Within r²SCAN, CaCu2Al (space group R-3m) is found to have a cell length a of 4.223 Å, a lattice parameter c of 14.96 Å, a mass density of 4.186 g cm⁻³ and a mean nearest-neighbour distance of 2.562 Å.

orthorhombic ordered Ta0.5Nb0.5VO5 (space group Amm2) was studied in r²SCAN, where its cell length a equals 6.895 Å, its cell parameter along the b axis equals 6.914 Å, its lattice parameter c equals 9.051 Å, its mass density equals 4.123 g cm⁻³ and its mean nearest-neighbour distance equals 1.765 Å.

Within r2SCAN+D3(BJ), trigonal TiPt2S5Se (space group P3m1) is found to have a cell length a of 3.525 Å, a lattice parameter c of 16.24 Å, a mass density of 6.434 g cm⁻³ and a mean nearest-neighbour distance of 2.411 Å.

monoclinic GaBiSe2 (space group C2/m) was studied in r²SCAN, where its cell length a equals 7.289 Å, its cell parameter along the b axis equals 4.209 Å, its lattice parameter c equals 7.255 Å, its mass density equals 6.916 g cm⁻³, its mean nearest-neighbour distance equals 2.967 Å and its mean Se–neighbor distance (6 nearest neighbors) equals 2.970 Å.

Within r²SCAN, rhombohedral RbCd4P2As (space group R-3m) is found to have a cell length a of 4.408 Å, a lattice parameter c of 37.14 Å, a mass density of 5.357 g cm⁻³, a mean nearest-neighbour distance of 2.727 Å, a shortest bond length from P to its first coordination sphere of 2.581 Å and a d_max from P to its first coordination shell of 2.584 Å.

monoclinic BiSbTe5 (space group Cm) (ε_[010] = -1%, uniaxial) was studied in r2SCAN+D3(BJ), where its cell length a equals 15.34 Å, its cell parameter along the b axis equals 4.157 Å, its lattice parameter c equals 9.217 Å, its mass density equals 6.121 g cm⁻³, its mean nearest-neighbour distance equals 2.929 Å and its shortest bond length from Sb to its first coordination sphere equals 2.865 Å.

cubic Cs2TiF6 (space group Fm-3m) was studied in HSE, where its cell length a equals 9.156 Å, its mass density equals 3.701 g cm⁻³ and its mean nearest-neighbour distance equals 2.181 Å. As measured, Cs2TiF6 (Fm-3m) has a = 8.96 Å (cubic, X-ray diffraction). As measured, Cs2TiF6 (P-3m1) has a density of 4.1 g/cm³.

Within r²SCAN, tetragonal ordered Mg0.2Zn0.8O (space group I4/mmm) is found to have a cell length a of 3.014 Å, a lattice parameter c of 21.32 Å, a mass density of 6.273 g cm⁻³, a mean nearest-neighbour distance of 2.120 Å, a shortest bond length from O to its first coordination sphere of 2.103 Å and a d_max from O to its first coordination shell of 2.150 Å.

tetragonal ZrCoNiSi2 (space group I-4m2) (ε_[001] = +2%, uniaxial) was studied in r²SCAN, where its cell length a equals 3.735 Å, its lattice parameter c equals 9.782 Å, its mass density equals 6.449 g cm⁻³, its mean nearest-neighbour distance equals 2.381 Å, its shortest bond length from Ni to its first coordination sphere equals 2.252 Å and its d_max from Ni to its first coordination shell equals 2.252 Å.

RbAu2PSe4 (space group I222) was studied in HSE, where its cell length a equals 6.437 Å, its cell parameter along the b axis equals 8.527 Å, its lattice parameter c equals 9.014 Å, its mass density equals 5.546 g cm⁻³ and its mean nearest-neighbour distance equals 2.464 Å.

trigonal Si4CGe3 (space group P3m1) was studied in r²SCAN, where its cell length a equals 3.710 Å, its lattice parameter c equals 12.39 Å, its mass density equals 3.848 g cm⁻³ and its mean nearest-neighbour distance equals 2.218 Å.

Within HSE, rhombohedral ordered Mg0.4Cd0.6S0.8Se0.2 (space group R3m) is found to have a cell length a of 4.135 Å, a lattice parameter c of 50.71 Å, a mass density of 3.934 g cm⁻³ and a mean nearest-neighbour distance of 2.512 Å.

Within r²SCAN, trigonal PtTe2 (space group P-3m1) (ε_[11-20] = -0.5%, uniaxial) is found to have a cell length a of 4.046 Å, a lattice parameter c of 5.537 Å, a mass density of 9.558 g cm⁻³, a mean nearest-neighbour distance of 2.703 Å, a shortest bond length from Pt to its first coordination sphere of 2.703 Å and a d_max from Pt to its first coordination shell of 2.708 Å. Experimentally, unstrained PtTe2 (moncheite, P-3m1) has a density of 10.16 g/cm³. Experimentally, unstrained PtTe2 (trigonal 1T (CdI2 type), P-3m1) has a = 4.025, c = 5.224 Å (single crystal, X-ray diffraction).

tetragonal Sr4CoAu (space group P4/mmm) was studied in GGA-PBEsol, where its cell length a equals 5.170 Å, its lattice parameter c equals 7.367 Å, its mass density equals 5.114 g cm⁻³, its mean nearest-neighbour distance equals 3.141 Å and its mean Co–neighbor distance (8 nearest neighbors) equals 3.124 Å.

Within r²SCAN, orthorhombic ZrHf2O (space group Cmmm) is found to have a cell length a of 4.936 Å, a cell parameter along the b axis of 8.878 Å, a lattice parameter c of 3.163 Å, a mass density of 11.12 g cm⁻³, a mean nearest-neighbour distance of 2.265 Å and a mean Hf–neighbor distance (2 nearest neighbors) of 2.198 Å.

monoclinic ClF (space group P2_1/c) was studied in HSE06+D3 (remark: doubtful: two programs disagree under rVV10), where its cell length a equals 6.427 Å and its lattice parameter c equals 6.904 Å.

monoclinic Cu2VTeS3 (space group Cm) (+0.75% equibiaxial strain in (001)) was studied in r2SCAN+D3(BJ), where its cell length a equals 7.592 Å, its cell parameter along the b axis equals 7.908 Å, its lattice parameter c equals 5.122 Å, its mass density equals 4.353 g cm⁻³, its mean nearest-neighbour distance equals 2.244 Å and its shortest bond length from Te to its first coordination sphere equals 2.543 Å.

tetragonal ordered Hf1.5Ti0.5Pd (space group P4mm) (-2.4% equibiaxial strain in (001)) was studied in r²SCAN, where its cell length a equals 3.145 Å, its lattice parameter c equals 11.10 Å, its mass density equals 12.04 g cm⁻³, its mean nearest-neighbour distance equals 2.830 Å, its shortest bond length from Hf to its first coordination sphere equals 2.872 Å and its d_max from Hf to its first coordination shell equals 3.669 Å.

Within GGA-PBEsol, monoclinic CoNi3Al2 (space group P2/m) is found to have a cell length a of 4.171 Å, a cell parameter along the b axis of 2.654 Å, a lattice parameter c of 6.141 Å, a mass density of 7.123 g cm⁻³, a mean nearest-neighbour distance of 2.453 Å and a conventional unit-cell parameter β of 97.72 °.

Within r²SCAN, rhombohedral LaNiAl4Ge2 (space group R-3m) (-2% equibiaxial strain in (0001)) is found to have a cell length a of 4.040 Å, a lattice parameter c of 32.12 Å, a mass density of 4.946 g cm⁻³, a mean nearest-neighbour distance of 2.523 Å, a shortest bond length from Ge to its first coordination sphere of 2.534 Å and a d_max from Ge to its first coordination shell of 3.051 Å.

Within r²SCAN, orthorhombic AgCNS (-1% equibiaxial strain in (001)) is found to have a cell length a of 6.874 Å, a cell parameter along the b axis of 11.14 Å, a lattice parameter c of 4.210 Å, a mass density of 3.418 g cm⁻³, a mean nearest-neighbour distance of 1.543 Å and a shortest bond length from Ag to its first coordination sphere of 2.188 Å. Experiment gives AgCNS (Pnnm) a = 7.043, b = 11.219, c = 4.083 Å (diffraction, on the paper's own axes). Experiment gives unstrained AgCNS (C2/c) a density of 3.746 g/cm³.

rhombohedral InGaZnO4 (space group R3m) (ε_[0001] = +1%, uniaxial) was studied in r²SCAN, where its cell length a equals 3.300 Å, its lattice parameter c equals 26.02 Å, its mass density equals 6.371 g cm⁻³, its mean nearest-neighbour distance equals 1.986 Å, its shortest bond length from Ga to its first coordination sphere equals 1.906 Å and its d_max from Ga to its first coordination shell equals 1.980 Å. Measurements on InGaZnO4 (R-3m) find a density of 6.1 g/cm³ (single crystal, epitaxial film, X-ray reflectivity).

Within r²SCAN, orthorhombic CaIn2Te4 (space group Cccm) is found to have a cell length a of 7.213 Å, a cell parameter along the b axis of 11.62 Å, a lattice parameter c of 11.65 Å, a mass density of 5.306 g cm⁻³ and a mean nearest-neighbour distance of 2.888 Å.

trigonal GaAl5N5P (space group P3m1) (+2% equibiaxial strain in (0001)) was studied in GGA-PBEsol, where its cell length a equals 3.274 Å, its lattice parameter c equals 15.62 Å, its mass density equals 3.501 g cm⁻³, its mean nearest-neighbour distance equals 1.947 Å, its shortest bond length from P to its first coordination sphere equals 2.206 Å and its d_max from P to its first coordination shell equals 2.388 Å.

Within r²SCAN, orthorhombic WRh2Cu (space group Fmmm) is found to have a cell length a of 5.490 Å, a cell parameter along the b axis of 5.491 Å, a lattice parameter c of 7.237 Å, a mass density of 13.80 g cm⁻³, a mean nearest-neighbour distance of 2.654 Å and a mean W–neighbor distance (12 nearest neighbors) of 2.684 Å.

Within r²SCAN, tetragonal Zn2SiO4 (space group I-42m) is found to have a cell length a of 4.736 Å, a lattice parameter c of 7.700 Å, a mass density of 4.286 g cm⁻³ and a mean nearest-neighbour distance of 1.730 Å. Experiment gives Zn2SiO4 (willemite, R-3) a density of 4 g/cm³ (specific gravity of mineral).

orthorhombic ordered Cd0.5Hg0.5Se0.25Te0.75 (space group Pmm2) was studied in r²SCAN, where its cell length a equals 4.580 Å, its cell parameter along the b axis equals 9.158 Å, its lattice parameter c equals 6.433 Å, its mass density equals 6.694 g cm⁻³ and its mean nearest-neighbour distance equals 2.761 Å.

hexagonal ScTiIr (space group P-62m) was studied in r²SCAN, where its cell length a equals 6.548 Å, its lattice parameter c equals 4.386 Å, its mass density equals 8.720 g cm⁻³ and its mean nearest-neighbour distance equals 2.613 Å.

huanzalaite (MgWO4) (-2% equibiaxial strain in (001)) was studied in HSE, where its cell length a equals 4.597 Å, its cell parameter along the b axis equals 5.571 Å, its lattice parameter c equals 4.985 Å, its mass density equals 7.080 g cm⁻³, its mean nearest-neighbour distance equals 1.860 Å and its shortest bond length from O to its first coordination sphere equals 1.776 Å. As measured, MgWO4 (P2/c) has a = 4.689, b = 5.675, c = 4.929 Å (on the paper's own axes). As measured, unstrained MgWO4 (P2/c) has a density of 6.89 g/cm³.

cubic MgO2 was studied in r²SCAN, where its cell length a equals 4.826 Å, its mass density equals 3.327 g cm⁻³ and its mean nearest-neighbour distance equals 1.689 Å. In the lab, it shows a density of 3.3 g/cm³. In the lab, MgO2 (Pa-3) shows a = 4.839 Å (nanostructure, powder XRD matched to a JCPDF card).

orthorhombic ordered Sc0.25Ga0.25Al0.5N (space group Cmmm) (-1% equibiaxial strain in (100)) was studied in r²SCAN, where its cell length a equals 5.985 Å, its cell parameter along the b axis equals 8.339 Å, its lattice parameter c equals 2.972 Å, its mass density equals 5.030 g cm⁻³, its mean nearest-neighbour distance equals 2.071 Å and its shortest bond length from Al to its first coordination sphere equals 2.085 Å.

Within GGA-PBEsol, orthorhombic Ag2CuIn (space group Pmm2) is found to have a cell length a of 3.156 Å, a cell parameter along the b axis of 3.469 Å, a lattice parameter c of 6.050 Å, a mass density of 9.878 g cm⁻³ and a mean nearest-neighbour distance of 2.745 Å.